Crystal; Space group; System; Method; Remark; Result; measured
Heusler GaHfNi2; -; -; PBE0; -; cell volume per atom 13.8 Å^3/atom; volume 13.81 Å³/atom (diffraction)
chalcopyrite GaCuS2; -; based on the r2SCAN crystal structure; LC-ωPBE; -; calculated min. direct gap 7.01 eV; band gap 2.4 eV
klockmannite CuSe; No. 194; -; BEEF-vdW; -; formation energy -0.12 eV/atom; formation enthalpy -39.5 kJ/mol (298 K)
C15 Cr2Nb; No. 227; -; revPBE+D3; -; "aggregate shear modulus 69.0 GPa; isotropic Young's modulus 189 GPa; polycrystalline Poisson's ratio ν 0.373; C11 329 GPa; C12 208 GPa; C13 208 GPa"; shear modulus 79.6 GPa (experiment quoted from Chu et al. 1995), Young's modulus 220 GPa (Laves), Poisson's ratio 0.34 (experiment quoted from Chu et al. 1995)
cubic Mg2Si; -; -; RPBE; -; cell volume per atom 22.0 Å^3/atom; volume 21.22 Å³/atom (diffraction)
rocksalt EuO; -; -; rev-vdW-DF2; -; a 5.016 Å; a = 5.15 Å (NaCl type)
wurtzite AlN; No. 186; structure from r2SCAN with the rVV10 vdW correction; r2SCAN; of the electrons alone, at long wavelengths; "n 2.05; optical birefringence 0.0467"; refractive index 2.15 (infrared)
Ni2Ti4O; No. 227; -; HSE06; -; bulk modulus K 174 GPa; -
orthorhombic GeSe; -; -; r²SCAN-L; -; formation energy -0.21 eV/atom; formation enthalpy -50.3 kJ/mol, or -0.26066 eV/atom (298.15 K)
PdI2O6; No. 61; -; RPBE; it relaxed far from the starting structure; formation energy -0.14 eV/atom; -
chalcopyrite ZnGeP2; I-42d; -; LAK; without LO-TO splitting; highest optical phonon frequency at Γ 391 cm^-1; highest zone-centre phonon 399 cm⁻¹ (optical phonon spectroscopy)
perovskite KNiF3; Pm-3m; -; HSEsol; -; bulk modulus K 92 GPa; bulk modulus 85.1 GPa (adiabatic)
η-Sn4Au; No. 68; -; HSE06; -; formation energy -0.01 eV/atom; Sn4Au (η, Aea2): formation enthalpy -38.7 kJ/mol, or -0.0802 eV/atom (273 K)
Cu; Fm-3m; -; rev-vdW-DF2; -; "C33 185 GPa; C44 79.8 GPa; C66 79.8 GPa"; C44 75 GPa (from elastic measurements), C66 75.2 GPa (single crystal)
Li2O; Fm-3m; -; PBE; -; "aggregate shear modulus 67.9 GPa; isotropic Young's modulus 159 GPa; polycrystalline Poisson's ratio ν 0.168; C11 202 GPa; C12 17.9 GPa; C13 17.9 GPa"; Young's modulus 140 GPa (ceramic), C11 216 GPa, C12 25 GPa
kamiokite (Mo3Fe2O8); -; -; BLYP; -; formation energy -1.77 eV/atom; -
beta-MoAg2O4; -; -; PBE+U; the highest polar mode's; transverse optical phonon frequency at the Γ point 751 cm^-1; -
pyrite-type RhSe2; -; -; vdW-DF-cx; -; μ_spin(Rh) 0.00 Bohr magnetons; -
InVO4; Cmcm; -; revTPSS; -; "aggregate shear modulus 40.6 GPa; isotropic Young's modulus 104 GPa; polycrystalline Poisson's ratio ν 0.279; C11 196 GPa; C12 60.9 GPa; C13 70.5 GPa"; -
zhangpeishanite (BaClF); -; -; PBE; -; "C33 57.7 GPa; C44 18.1 GPa; C66 20.1 GPa"; C33 65.6 GPa (sound velocities), C44 20.4 GPa (sound velocities), C66 23.8 GPa (sound velocities)
zincblende InP; -; structure from r2SCAN with the rVV10 vdW correction; G0W0 from PBE; -; calculated E_gap 1.21 eV; band gap 1.35 eV (cubic (-43m))
K3CdB5O10; P21/c; -; BLYP; it relaxed far from the starting structure; formation energy -2.36 eV/atom; -
molybdite (MoO3); -; -; BEEF-vdW; -; calculated E_gap 2.33 eV; band gap 3.2 eV (orthorhombic alpha-MoO3)
spinel Co2ZnO4; -; -; rVV10; -; a 8.198 Å; a = 8.108 Å (spinel)
xenotime ErPO4; -; -; PBEsol; -; cell volume per atom 11.6 Å^3/atom; volume 11.73 Å³/atom (diffraction)
BGO (Bi4Ge3O12); -; based on the r2SCAN crystal structure; DD-r²SCANH with spin-orbit coupling; -; calculated E_gap 5.43 eV; band gap 4.1 eV (eulytite, 298 K, approximate)
pyrite-type OsSe2; -; -; r2SCAN; -; a 5.974 Å; a = 5.945 Å (pyrite type)
Os2RbO6 beta-pyrochlore; -; -; HSE06; -; formation energy -1.10 eV/atom; -
SmNaP2S6; No. 14; -; HSE06+D3; -; "a 11.331 Å; cell length b 7.210 Å; c lattice constant 10.886 Å; beta 111.50 °"; -
tetragonal GaAgS2; -; -; PBE0; -; highest zone-center phonon frequency with LO-TO splitting 397 cm^-1; -
TiBr2; No. 164; -; BEEF-vdW; -; cell volume per atom 28.6 Å^3/atom; -
cubic EuF2; -; -; r²SCAN+rVV10; -; E_coh 5.52 eV/atom; -